Task: estimate the PET-OMat-S (machine-learned potential) result for Ta6AlSiC4 [P-6m2].
Answer: lowest q = 0 optical phonon frequency ν_opt (minus sign if imaginary) 52.83 cm-1

Task: estimate the GGA-PBEsol result for CdZnSe2 [P3m1].
Answer: G_Hill 19.64 GPa, Young's modulus E in the Hill approximation 52.81 GPa, C11 81.00 GPa, C12 44.19 GPa and C13 38.74 GPa

Q: What does GGA-PBE give for SnPb2Ge3 [I-4m2] (-0.75% biaxial strain in the (001) plane)?
A: The cell length a is 4.463 Å, the c-axis length is 19.31 Å, the density ρ is 6.484 g/cm3, the mean nearest-neighbour distance is 2.740 Å, the minimum first-shell coordination distance d_min of Pb is 2.770 Å and the largest Pb–ligand distance in the first coordination shell is 2.774 Å.

Task: estimate the GGA-PBE result for hcp Co [P6₃/mmc, hexagonal].
Answer: density of electronic states g(E) within roughly 0.2 eV on either side of the Fermi level 0.893 states/eV per atom, avg. Fermi velocity v_F 3.358 10⁵ m/s, spin polarisation of the electronic states near the Fermi level -65.70 % and largest single-site spin moment (m_max) 1.591 μB
As measured, it has an ordered moment of 1.71 μB (powder, for Co).

Task: estimate the GGA-PBEsol result for orthorhombic Co₂PdNi [Pmmm, orthorhombic].
Answer: net magnetization 1.19 μB/atom

Task: estimate the revTPSS result for rhombohedral In₂Al₃P₄As [R3m, rhombohedral].
Answer: m_e* 0.34 m0

Task: estimate the GFN1-xTB (tight binding) result for rock-salt TiN [Fm-3m] (-0.5% uniaxial strain along [001]).
Answer: lowest q = 0 optical phonon frequency ν_opt (minus sign if imaginary) 278.7 cm-1

Q: What does GGA-PBEsol give for tetragonal CuZnS₂ [P4̄m2, tetragonal]?
A: The C13 is 78.42 GPa, the C33 is 107.8 GPa, the C44 is 36.39 GPa, the Poisson's ratio (Hill) is 0.376, the aggregate compressional wave velocity V_P is 5.131 km/s and the transverse wave speed c_T in a polycrystalline solid is 2.289 km/s.